Computed values

ordered Ta0.5Nb0.5Sb [Imm2] by MACE-MPA-0+D3(BJ) (machine-learned potential) (remark: without LO-TO splitting) -> ω_max(Γ) 234 cm-1
CaO6PbSn2 [P4/mmm] by SevenNet-l3i5 (machine-learned potential) (remark: without LO-TO splitting) -> ω_max(Γ) 746 cm-1
Si [Ia-3], +3% biaxial strain in the (001) plane by r2SCAN (remark: without LO-TO splitting) -> ω_max(Γ) 436 cm-1 [experiment: unstrained Si (Fd-3m): highest zone-centre phonon = 520 cm⁻¹ (Raman scattering)]
PbBrI [F-43m], at 4 GPa by PBEsol (remark: without LO-TO splitting) -> ω_max(Γ) 118 cm-1
tetragonal PbTiO3 [P4mm] by r2SCAN (remark: without LO-TO splitting) -> ω_max(Γ) 710 cm-1 [experiment: highest zone-centre phonon = 626.8 cm⁻¹ (tetragonal perovskite, ceramic, 300 K, unpolarised Raman)]
Sc2AlGa3N6 [P2/m] by PBEsol (remark: without LO-TO splitting) -> ω_max(Γ) 708 cm-1
Al2GaP3 [P3m1] by MACE-MPA-0 (machine-learned potential) (remark: without LO-TO splitting) -> ω_max(Γ) 436 cm-1
RuSi2 [Fm-3m], lattice fixed to that of NiSi2 by PBEsol (remark: without LO-TO splitting) -> ω_max(Γ) 368 cm-1
AsLi2O6Ta [R3] by MACE-MPA-0+D3(BJ) (machine-learned potential) (remark: without LO-TO splitting) -> ω_max(Γ) 752 cm-1
CuLaOTe [P4/nmm] by PBE (remark: without LO-TO splitting) -> ω_max(Γ) 391 cm-1
Ge4NbTi3 [Pmmm] by PET-OMAD-S (machine-learned potential) (remark: without LO-TO splitting) -> ω_max(Γ) 320 cm-1
AsBrSn2 [Amm2] by rVV10 (remark: without LO-TO splitting) -> ω_max(Γ) 182 cm-1
YbTe [Fm-3m] by PBE (remark: doubtful; without LO-TO splitting) -> ω_max(Γ) 102 cm-1 [experiment: zone-centre TO phonon = 98 cm⁻¹ (IR)]
HfIrSi [P-62m] by PET-OMat-S (machine-learned potential) (remark: without LO-TO splitting) -> ω_max(Γ) 382 cm-1
CuAu-I ordered In0.5Ga0.5As by r²SCAN+rVV10+SOC (remark: without LO-TO splitting) -> ω_max(Γ) 246 cm-1
Mo2O8Zr [P-3m1], +1.5% biaxial strain parallel to (0001) by PBE+D3(BJ) (remark: without LO-TO splitting) -> ω_max(Γ) 974 cm-1
N5Sc4V [R-3m] by MACE-MPA-0 (machine-learned potential) (remark: without LO-TO splitting) -> ω_max(Γ) 635 cm-1
ordered Ta0.5Nb0.5P [Imm2], uniaxially strained by -0.5% along [010] by PBEsol (remark: without LO-TO splitting) -> ω_max(Γ) 400 cm-1
HfGeO4 [Cmmm], -2.4% biaxial strain in the (010) plane by PBEsol (remark: without LO-TO splitting) -> ω_max(Γ) 863 cm-1
AlMg [R-3m] by PBE (remark: without LO-TO splitting) -> ω_max(Γ) 288 cm-1
CoCuPt [P3m1] by EAM (force field) (remark: without LO-TO splitting) -> ω_max(Γ) 262 cm-1
NZr [P63/mmc], -1.5% biaxial strain parallel to (0001) by PBEsol (remark: without LO-TO splitting) -> ω_max(Γ) 644 cm-1
BiO4V [Cmmm] by PET-OMAD-S (machine-learned potential) (remark: without LO-TO splitting) -> ω_max(Γ) 656 cm-1 [experiment: BiO4V (monoclinic fergusonite-type (scheelite-derived), C2/c): highest zone-centre phonon = 830 cm⁻¹ (single crystal, 300 K, Raman spectroscopy)]
ordered Si0.5Ge0.5 [Pmma], +0.5% biaxial strain parallel to (001) by PET-OMat-S (machine-learned potential) (remark: without LO-TO splitting) -> ω_max(Γ) 466 cm-1 [experiment: Si0.5Ge0.5 (diamond-type random alloy, Fd-3m): highest zone-centre phonon = 490 cm⁻¹ (film, 300 K, Raman scattering)]
tetragonal BaO3Ti, +1.6% biaxial strain parallel to (100) by rigid-ion Morse (force field) (remark: doubtful; without LO-TO splitting) -> ω_max(Γ) 644 cm-1 [experiment: unstrained BaO3Ti (tetragonal perovskite, P4mm): highest zone-centre phonon = 520 cm⁻¹ (powder, 300 K, Raman spectroscopy)]
Li2IrZn [F-43m] by PET-OMAD-S (machine-learned potential) (remark: without LO-TO splitting) -> ω_max(Γ) 425 cm-1
S2W, two-dimensional (2D) nanosheet, uniaxially strained by +4.5% along a shortest lattice vector by PBE (remark: without LO-TO splitting) -> ω_max(Γ) 418 cm-1
HfSiW [Ima2] by PET-OMAD-S (machine-learned potential) (remark: without LO-TO splitting) -> ω_max(Γ) 402 cm-1
TlAu3NI [P3m1] by PET-OMAD-S (machine-learned potential) (remark: without LO-TO splitting) -> ω_max(Γ) 500 cm-1
Mg4O7Zn3 [R-3m] by SevenNet-l3i5 (machine-learned potential) (remark: without LO-TO splitting) -> ω_max(Γ) 602 cm-1
cubic perovskite KSnI3 [Pm-3m], at 8 GPa by PET-MAD-S 1.6 (machine-learned potential) (remark: without LO-TO splitting) -> ω_max(Γ) 179 cm-1
Al4CuRu [P4/nmm] by PET-OMat-S (machine-learned potential) (remark: without LO-TO splitting) -> ω_max(Γ) 308 cm-1